Computed values

the RPA on the volume (on PBEsol's orbitals) run on RaBaTe2 (R-3m) finished: RPA equilibrium volume = 44.71 Å3/atom
the RPA on the volume (on PBEsol's orbitals) run on In2MgPo4 (I-4) finished: RPA equilibrium volume = 36.93 Å3/atom
the RPA on the volume (on PBEsol's orbitals) run on CeF6Mg (Fm-3m) finished: RPA equilibrium volume = 17.81 Å3/atom
the RPA on the volume (on PBEsol's orbitals) run on Ba4InNbO8 (Cmmm) finished: RPA equilibrium volume = 16.51 Å3/atom
the RPA on the volume (on PBEsol's orbitals) run on RbScS2 (R-3m) finished: RPA equilibrium volume = 23.85 Å3/atom; vs experiment: volume = 23.98 Å³/atom (293 K, diffraction)
the RPA on the volume (on PBEsol's orbitals) run on Li2TiF6 (P42/mnm) finished: RPA equilibrium volume = 10.63 Å3/atom; vs experiment: volume = 10.64 Å³/atom (diffraction)
the RPA on the volume (on PBEsol's orbitals) run on BrCs5I4 (R-3m) finished: RPA equilibrium volume = 45.31 Å3/atom
the RPA on the volume (on PBEsol's orbitals) run on Zn3VSiN5 (P1) finished: RPA equilibrium volume = 11.20 Å3/atom
the RPA on the volume (on PBEsol's orbitals) run on hexasodium disilicate (Na6Si2O7) (P1) finished: RPA equilibrium volume = 12.87 Å3/atom
the RPA on the volume (on PBEsol's orbitals) run on tetragonal lithium metaborate finished: RPA equilibrium volume = 7.15 Å3/atom; vs experiment: LiBO2 (P21/c): volume = 9.26 Å³/atom (diffraction)
the RPA on the volume (on PBEsol's orbitals) run on Li3OF (R-3m) finished: RPA equilibrium volume = 8.74 Å3/atom
the RPA on the volume (on PBEsol's orbitals) run on Cu5ScS4 (P2/m) finished: RPA equilibrium volume = 16.04 Å3/atom